## Co6 Ta1 W1 (No. 187)
PET-OMat-S (machine-learned potential) results
cell volume per atom: 11.7 Å3/atom

## 4H-SiC, P63mc starting geometry (form 1)
DFT-PBEsol results
cell volume per atom: 10.4 Å3/atom
experiment: SiC (51-layer polytype, R3m): volume 10.34 Å³/atom (diffraction)

## ordered Si0.5Ge0.5 (No. 26)
MACE-MPA-0 (machine-learned potential) results
cell volume per atom: 21.7 Å3/atom

## Cu1 K1 N2 Nb1 (No. 115), +0.8% (100) biaxial strain
DFT-PBE results
cell volume per atom: 17.7 Å3/atom

## Cd4 Hg2 S1 Se5 (No. 156), uniaxial strain ∥ [0001]: -0.5%
Stillinger-Weber (force field) results
cell volume per atom: 27.2 Å3/atom

## Ga2TaNbN4 (P3m1), P3m1 order with 20% unlike pairs
MACE-MPA-0 (machine-learned potential) results
cell volume per atom: 13.0 Å3/atom

## Al1 As1 Ga2 In3 N5 (No. 156), at 8 GPa
PET-OMAD-S+D3(BJ) (machine-learned potential) results
cell volume per atom: 13.9 Å3/atom

## ordered Mg0.5Zn0.5Se (No. 156)
PBEsol+D3(BJ) results
cell volume per atom: 24.2 Å3/atom

## Al1 As2 B1 (No. 164)
optB88-vdW results
cell volume per atom: 16.3 Å3/atom

## MgCdSiGeO6 (R3)
PET-OMat-S (machine-learned potential) results
cell volume per atom: 9.8 Å3/atom

## K1 O6 Sc1 Zr2 (No. 123)
DFT-PBE results
cell volume per atom: 13.8 Å3/atom

## Hg6 S2 Se1 Te3 (No. 157), -1.5% (10-10) biaxial strain
Stillinger-Weber (force field) results
cell volume per atom: 29.2 Å3/atom

## C4 Hf1 Mo1 Ta2 (No. 160)
DFT-r2SCAN results
cell volume per atom: 11.2 Å3/atom

## HgZnSeTe (R3m), -3% biaxial strain in the (10-10) plane
PET-MAD-S 1.6 (machine-learned potential) results
cell volume per atom: 28.0 Å3/atom

## Ga1 S1 Te1 Tl1 (No. 69), at 1 GPa
DFT-PBEsol results
cell volume per atom: 24.0 Å3/atom

## Cd2SnZnO4 (Amm2), at 2 GPa
DFT (LDA) results
cell volume per atom: 13.0 Å3/atom

## SrFeCO2 (P4/mmm), +1.5% uniaxial strain along [001]
CHGNet 0.3.0 (machine-learned potential) results
cell volume per atom: 12.3 Å3/atom

## As1 Ga1 P2 Se6 (No. 146)
r2SCAN+rVV10 results
cell volume per atom: 25.4 Å3/atom

## AgIn (R-3m)
DFT-r2SCAN results
cell volume per atom: 20.8 Å3/atom

## Al5 Cu3 Mn3 Zn1 (No. 99)
DFT-PBEsol results
cell volume per atom: 12.7 Å3/atom

## Al3 Ta1 Ti2 (No. 47), +1% (100) biaxial strain
EAM (force field) results
remark: doubtful: it relaxed to a cell whose proportions differ from the given one's by over 8%
cell volume per atom: 17.9 Å3/atom

## Ca3 O8 P2 (No. 166)
MACE-MPA-0 (machine-learned potential) results
cell volume per atom: 11.9 Å3/atom
experiment: volume 11.42 Å³/atom (diffraction)

## O6 Pb2 Sn1 Ti1 (No. 25), -0.75% (001) biaxial strain
DFT-PBEsol results
cell volume per atom: 13.1 Å3/atom

## Al2 Ga3 In3 N8 (No. 8), -1.5% (100) biaxial strain
PET-MAD-S 1.6 (machine-learned potential) results
cell volume per atom: 12.4 Å3/atom